Simulation summary

Compound  Space group  System  lab value  Method  Remark  Result
Bi3SbTe6  P21/m  interstitial O  -  the study of a defect (r²SCAN+rVV10, against HSE06's band edges)  -  defect formation energy E_f (EF at midgap, most favorable chemical potentials) 0.94 eV; interstitial E_f at EF = Eg/2 (elemental chemical potential) -1.26 eV
orthorhombic lead sulfide PbS  Cmcm  neutral sulfur vacancy (V(S))  -  HSE06+D3  -  change in net magnetic moment per vacancy 0.00 μ_B
wolframite-type MnMoO4  P2/c  -  MnMoO4 (C2/m): volume 14.23 Å³/atom (diffraction)  r2SCAN meta-GGA  -  average volume per atom 11 Å^3/atom
monoclinic O15P4Ta2  P21  -  -  DD-r²SCANH with spin-orbit coupling  -  difference between the lowest direct and fundamental band gaps (E_dir − Eg) in DD-r2SCANH 0.02 eV
triclinic O12TeW3  P1  -  -  r²SCAN+rVV10  -  density 7.40 g/cm3; energy above the convex hull of competing phases 12 meV per atom; cohesive energy Ec 5.84 eV/atom
Ni(VO)2(PO4)2·4H2O  I4/m  -  -  r²SCAN+U  the magnetic order is undecided  net magnetization 0.1 μ_B/atom
Hf3Bi2Sb  Cmcm  -  -  r2SCAN meta-GGA  -  ΔHf -0.4 eV/atom
Cd7P10  Fdd2  -  -  HSE06 hybrid DFT  -  calculated direct band gap 1.87 eV
MnSc2Se4  Fd-3m  -  -  r2SCAN meta-GGA  -  bulk modulus 64 GPa
NaIr2Si2  I4/mmm  (001) surface  -  the study of adsorption in HSE06 (starting from r²SCAN's structures)  -  E_ads of CO (HSE06) -0.207 eV
Zn3Ni2Mn4O12  C2/c  ion: Cu, by: interstitial, directions: 1  -  a learned potential (on structures that it relaxed and DFT didn't)  -  ML-potential diffusion barrier for interstitial copper along the most favourable path 0.366 eV
rhombohedral CdGaSbTe  R3m  -  -  derived from HSE06, and from the study of doping limits (r²SCAN+rVV10, against HSE06's band edges)  -  energy difference between the n-type and p-type doping limits 1.11 eV
corundum-type Mg4Nb2O9  -  -  -  HSE06 hybrid DFT  -  calculated E_gap 5.3 eV
rhombohedral scandium rhenium oxide Sc6ReO12  R-3  start: r²SCAN  -  DFT (r²SCAN)  -  r2SCAN mean-field band gap underlying one-shot GW 0.44 eV
β-CO3Rb2  -  -  -  HSE06 hybrid DFT  -  calculated E_gap 5.0 eV
orthorhombic lithium thallium tin telluride Li2Tl2SnTe4  Ibam  -  -  r2SCAN meta-GGA  -  high-frequency dielectric constant ε∞ (r2SCAN) 8.45
tetragonal molybdenum silicide MoSi  P4/nmm  -  -  r2SCAN meta-GGA  -  average vacancy-set energy 2.89 eV
monoclinic titanium vanadium carbide Ti2V3C4  C2/m  interstitial fluorine atom (F(i))  -  r2SCAN meta-GGA  -  F binding energy (one added atom) 3.44 eV; partial atomic volume of a single added F atom 5.2 Å^3; change in total magnetic moment of the cell on adding one F atom 0.00 μ_B
trigonal calcium magnesium vanadium oxide Ca7Mg4VO12  P3m1  -  -  PBE0  -  calculated E_gap 4.3 eV
monoclinic copper palladium sulfide CuPdS2  C2/m  -  -  HSE06 hybrid DFT  -  calculated E_gap 0.5 eV
orthorhombic barium bismuth indium sulfide Ba2BiInS5  Cmc21  -  -  HSE06 with spin-orbit coupling  -  difference between the direct and fundamental band gaps (HSE06+SOC) 0.44 eV; Eg(HSE06) − Eg(HSE06+SOC) 0.22 eV
tetragonal Ta-Nb-W compound Ta4Nb3W(110) surface  P4/mmm  -  -  the study of adsorption in HSE06+D4 (starting from r²SCAN's structures)  -  ΔE_ads(CO) at the HSE06-D4 level -3.54 eV
tetragonal sodium lanthanum sulfide NaLaS2  I41/amd  -  -  r²SCAN+rVV10  -  bulk modulus 49 GPa
hexagonal Ba-Ca-Ga-Al compound BaCa2Ga2Al3  P63/mmc  -  -  r²SCAN+rVV10  -  elongation of the equilibrium morphology 1; Wulff shape flatness 1.043; Wulff area fraction of the main facet family 26 %; Wulff-averaged surface energy 0.93 J/m2; formation energy E_f of 5 nm NPs -0.304 eV/atom; Wulff crystal sphericity 0.96